Formula & Symmetry & Case & Theory & Remark & Result & measured \\
\hline
AgBr & F-43m & +1% biaxial strain in the (001) plane & HSE06@PBE & - & theoretical E_g^dir 2.393 eV & unstrained AgBr (phase not stated): smallest direct gap 4.44 eV (4.2 K, exciton peak plus binding energy, optical absorption) \\
NbCrP8 & C2 & - & AM05 & - & ΔE_f -0.37 eV atom⁻¹ & - \\
WTeMo2O12 & I4mm & +3% biaxial strain in the (001) plane, other dimensions held & PBE & - & theoretical E_g^dir 0.434 eV & - \\
AlN & F-43m & at 3 GPa & PBEsol & doubtful: it includes the strain energy of another functional's geometry & enthalpy relative to the wurtzite phase 22.86 meV/atom & - \\
Li4Cl3Br & Cmmm & -3% uniaxial strain along [100] & HSE06@PBE & - & theoretical E_g^dir 6.737 eV & - \\
cubic BaTiO3 & Pm-3m & -2.4% uniaxial strain along [110] & rigid-ion Morse (force field) & - & E(ε) − E(0) 5.681 meV/atom; uniaxial stress (tension positive) -6.023 GPa & - \\
Nb3W3Zn4 & Amm2 & - & PET-OMAD-S (machine-learned potential) & - & Hill shear modulus 68.79 GPa; E_Hill 185.6 GPa & - \\
rock-salt ScBi & Fm-3m & - & PBEsol & - & average volume per atom 26.2 Å³ per atom & - \\
Pt & Fm-3m & - & r²SCAN & - & DOS within ~0.2 eV of E_F 1.704 states/eV per atom; average electron speed at the Fermi level 4.526 10⁵ m/s & - \\
In2Ga3N5 & R3m & - & LDA & - & theoretical E_g^dir 0.513 eV & In2Ga3N5 (alloy, P63mc): band gap 2.05 eV (film, optical transmission) \\
ScPb2TaO6 & Amm2 & - & SevenNet-l3i5 (machine-learned potential) & - & ΔE_f -2.35 eV atom⁻¹ & - \\
α-LiH2N & I-4 & - & PBEsol & - & lowest optical-branch frequency at the BZ center (negative for an imaginary mode) 115.5 cm⁻¹; mean high-frequency relative permittivity 2.839; n_∞ (orientational average) 1.685; birefringence (n_e − n_o) 0.019 & - \\